DFT results

| formula | symmetry | system | functional | remark | result | measured |
|---|---|---|---|---|---|---|
| tetragonal LuCuNO | P4/mmm | - | PBEsol | without LO-TO splitting | top optical phonon 578 cm-1 | - |
| tetragonal MgScZr | P4/nmm | - | PBEsol | - | resistivity times mean free path, ρλ (in the basal plane) 13.91 10⁻¹⁶ Ω m²; resistivity times mean free path, ρλ (along c) 40.65 10⁻¹⁶ Ω m²; Poisson's ratio (Hill average) 0.262; longitudinal speed of sound in a polycrystal 5.165 km/s; transverse speed of sound in a polycrystal 2.935 km/s; elastic Debye temperature 343.7 K | - |
| B4 magnesium selenide | - | (101̄0) biaxial strain, ε = -1.5% | MN12-SX | - | calculated band gap 3.72 eV | unstrained MgSe (zinc blende, F-43m): band gap = 4.05 eV (300 K) |
| K3NbS4 | I-43m | - | r2SCAN | - | mean electron mass 1.08 m_e | - |
| tetragonal AgTi₄ | I4/mmm | - | PET-OMat-S (machine-learned potential) | without LO-TO splitting | top optical phonon 253 cm-1 | - |
| rock salt scandium nitride | Fm3̄m | +1.5% [111] uniaxial strain | r2SCAN | without LO-TO splitting | top optical phonon 293 cm-1 | ScN (Fm-3m): highest zone-centre phonon = 340.7 cm⁻¹ (film, spectroscopic ellipsometry) |
| ottemannite (Sn2S3) | Pnma | +0.5% uniaxial strain along [010] | PBEsol | - | lowest optical phonon at the zone centre (negative if imaginary) 32.18 cm⁻¹ | - |
| hexagonal TaTiSi | P6̄2m | - | BLYP | - | energy of formation -0.45 eV/atom | - |